Compound	Space group	Case	lab value	Functional	Remark	Result
HfPt₂Ag	P4/mmm, No. 123	neutral C interstitial defect (Cᵢ), 32-atom supercell	-	DFT (PBEsol)	-	electronic density of states near the Fermi level (within about 0.4 eV) 0.285 states/eV per atom
ordered SrTa₀.₅Nb₀.₅NO₂	I4, No. 79	-	-	DFT (PBEsol)	-	hole conductivity effective mass (directional harmonic mean) 0.501 mₑ; GH 96.63 GPa; Hill-averaged Young's modulus 236.6 GPa; Γ-point frequency of the computational cell's topmost phonon branch 907.5 1/cm; energy of mixing ΔE_mix (reference states: SrNbNO₂ and SrTaNO₂, both in space group I4cm) 1.631 meV per atom; νH 0.224
In5Ga2AlN8	P3m1	As substituting for N (site 2 of 8), 1 in 24	-	DFT (r2SCAN)	-	unit cell dimension a 3.422 Å; lattice parameter c 22.48 Å; mean dopant–neighbour distance over the 4 closest atoms 2.477 Å; change in cell volume per atom 2.787 %
TiMo₂Al₂	P4/mbm, No. 127	neutral B interstitial defect (Bᵢ), 30-atom supercell, referenced to the pure elements	-	r²SCAN-L	doubtful: it includes the strain energy of another functional's geometry	defect formation enthalpy ΔHf 0.3 eV
Ru₃PtGa₄	R3̄m, No. 166	Si on the Ga site (Si_Ga) (14-fold site), 1 in every 16 substituted	-	MACE-MPA-0 (machine-learned potential)	-	substitution energy E_sub -0.4 eV
LaRhIn₂	Cmcm, No. 63	Fe on the Rh site (Fe_Rh), 1 in every 8 substituted	-	DFT (r2SCAN)	-	electronic density of states near the Fermi level (within about 0.4 eV) 0.428 states/eV per atom
ordered Ba₀.₅Sr₀.₅ZnSi₀.₅Sn₀.₅ (112̄0) surface	P3m1, No. 156	thickness t = 8.9 Å	-	optPBE-vdW	doubtful: it includes the strain energy of another functional's geometry	E_surf 0.8 J m-2
ordered Sb₂S₀.₅Te₂.₅	Cm, No. 8	-	-	DFT-LDA	doubtful: it includes the strain energy of another functional's geometry	formation energy -0.1 eV/atom
Ba₄MgIn	P4/mmm, No. 123	-	-	OFR2	doubtful	electronic density of states near the Fermi level (within about 0.2 eV) 0.832 states/eV per atom
Y2CoGa2	C2/m	-	-	PET-OMat-S (machine-learned potential)	-	formation energy -0.5 eV/atom
ZrPo	P63/mmc	-	-	HSE03	-	theoretical bandgap 0.0 eV
hexagonal ZnTe	P6₃mc, No. 186	Sc on the Zn site (Sc_Zn), 1 in every 18 substituted	-	DFT-LDA	doubtful: the moment doesn't fit the electron count, so bands are partly filled on this k-mesh	total magnetic moment per cell 0.702 μ_B; largest local magnetic moment (spin contribution) 0.435 μ_B
V₅Cr (100) surface	Cmmm, No. 65	thickness t = 4.1 Å	-	DFT (PBEsol)	-	electronic density of states near the Fermi level (within about 0.2 eV) 1.704 states/eV per atom
GaAl₂BN₄	I4̄, No. 82	Sn on the Ga site (Sn_Ga), 1 in every 5 substituted	-	N12	doubtful: the moment doesn't fit the electron count, so bands are partly filled on this k-mesh	total magnetic moment per cell 0.559 μ_B; largest local magnetic moment (spin contribution) 0.022 μ_B
SnTeS₄	P2/m, No. 10	atomically thin sheet, N = 2 layers	-	HSE06+D3	-	conduction band minimum below the vacuum level 4.9 eV
MgGeO₃ ilmenite (101̄1) surface	-	thickness t = 12.3 Å	bulk MgGeO3 (Pbca): optical gap = 5.68 eV (polycrystal, 295 K, diffuse reflectance)	vdW-DF-cx	-	theoretical bandgap 2.6 eV
Ba2LaNbO6	C2/m	-	-	DD-RSH-CAM	-	theoretical max. energy gap near EF 5.785 eV; theoretical energy gap between occupied and unoccupied states 5.785 eV
LaCo	R3̄m, No. 166	Au on the Co site (Au_Co), 1 in every 14 substituted	-	MS-PBEl	doubtful: it includes the strain energy of another functional's geometry	substitution energy E_sub -1.0 eV
MgPb₃S₄ (112̄0) surface	R3̄m, No. 166	thickness t = 4.0 Å	-	DFT (r2SCAN)	-	E_surf 0.2 J m-2
Fr₂SnI₄ (100) surface	I4/mmm, No. 139	thickness t = 6.1 Å	-	hybrid DFT (HSE06)	-	average nearest-neighbor distance 3.301 Å; slab thickness between the outermost nuclei 3.257 Å; shortest interatomic distance 2.956 Å
zinc-blende GaN	F-43m	Ir substituting for Ga, 1 in 16	-	DFT (r2SCAN)	-	total magnetic moment per cell 2 μ_B
ordered SnS₀.₇₅Se₀.₇₅Te₀.₅	Pm, No. 6	-	-	r²SCAN+rVV10	-	average distance between S and its 3 nearest neighbours 2.620 Å
Hf₃ZnGa₃ (001) surface	C2/m, No. 12	thickness t = 12.3 Å	-	DFT (PBEsol)	-	WF 4.2 eV
Ir₃Co (112̄0) surface	R3̄m, No. 166	thickness t = 8.0 Å	-	DFT (r2SCAN)	-	net magnetization 0.6 μB/atom